Calculated properties

We ran rev-vdW-DF2 on ZrTaNbN3 (Imm2) and found that its density of states N(E) averaged over approximately EF ± 0.2 eV is 0.376 states/eV per atom.
When TaAsCl (P63mc) is calculated with PBE+D3(BJ), the volume is 19.6 Å³/atom.
When Pb2HfTiO6 (I4/m) (-2.25% equibiaxial strain in (001)) is calculated with DFT (PBE), the strain component in the direction normal to (001) is 1.951 %.
We ran DFT (LDA) on RhCo2 (C2/m) and found that its density of states N(E) averaged over approximately EF ± 0.2 eV is 1.564 states/eV per atom, its near-EF spin polarization is -25.47 % and its largest atomic spin magnetic moment is 1.754 μ_B.
We ran DFT (PBE) on TlInAsBr (Fmmm) (under biaxial strain of +3% in the (001) plane, other dimensions fixed) and found that its nearest-neighbor distance averaged over all atoms is 2.947 Å, its shortest center-to-vertex distance in the In coordination polyhedron is 2.681 Å and its distance from In to its farthest first-shell neighbor is 3.100 Å.
We ran SCAN on KLaSn2O6 (I-42m) and found that its calculated band-gap energy is 2.32 eV.
When α-NaVO3 (+1% equibiaxial strain in (001)) is calculated with DFT (PBE), the volume is 15.1 Å³/atom. In the lab, unstrained NaVO3 (Cc) shows a volume of 13.74 Å³/atom (diffraction).
When InGa2Al3As6 (Pm) is calculated with DFT (LDA), the me* is 0.05 mₑ.
When Ti3C2 MXene (P63/mmc) is calculated with LAK, the calculated band-gap energy is 0.00 eV.
When Sc2InN3 (P-3m1) ([0001]–[1-100] shear strain: +1.2%) is calculated with DFT (PBEsol), the orientationally averaged effective hole mass (harmonic average) is 0.405 mₑ.
We ran DFT (PBEsol) on MnCo6Pt (P4/mmm) (+1% uniaxial strain along [110]) (remark: doubtful) and found that its unit-cell edge length a is 3.547 Å, its lattice parameter c is 7.018 Å, its calculated density is 11.35 g/cm³, its nearest-neighbor distance averaged over all atoms is 2.457 Å, its shortest center-to-vertex distance in the Mn coordination polyhedron is 2.443 Å and its distance from Mn to its farthest first-shell neighbor is 2.520 Å.
When Hf2TiN3 (C2/m) (C2/m-ordered) is calculated with DFT (LDA), the density of states N(E) averaged over approximately EF ± 0.4 eV is 0.369 states/eV per atom.